Computed values

| Compound | Symmetry | System | Method | Remark | Result | expt. |
|---|---|---|---|---|---|---|
| Al₄Ni₃ | #12 | - | PET-OMAD-S (machine-learned potential) | - | volume 14.1 Å³ per atom | - |
| CdAs₂ | #98 | (001)-plane biaxial strain: +1% | PET-OMAD-S (machine-learned potential) | - | energy relative to the unstrained cell 0.772 meV/atom; mean in-plane stress, positive in tension 0.503 GPa | - |
| CdCl2-type NiCl2 | R-3m | -2% biaxial strain in the (0001) plane | PBE+D3(BJ) | - | volume 19.0 Å³ per atom | unstrained NiCl2 (R-3m): volume 20.31 Å³/atom (diffraction) |
| PbGe | #216 | - | DFT-r2SCAN | - | density of states within about 0.2 eV of the Fermi level 0.133 states/eV per atom | - |
| ScBa₂SbO₆ | #225 | - | DFT-PBE | - | theoretical smallest direct gap 3.291 eV | band gap 4.2 eV (powder, diffuse reflectance) |
| ordered AlAs₀.₈Sb₀.₂ | #8 | - | PBE+D3 | doubtful | mean electron mass 0.33 electron masses | - |
| Cu₅MgS₃Se₃ | #156 | - | DFT-PBEsol | - | energy of formation -0.33 eV per atom | - |
| ordered RuGe₀.₅Si₀.₅ | #123 | - | SCAN | - | theoretical band gap 0.00 eV | RuGe0.5Si0.5 (alloy, P213): band gap 0.2 eV (electrical transport) |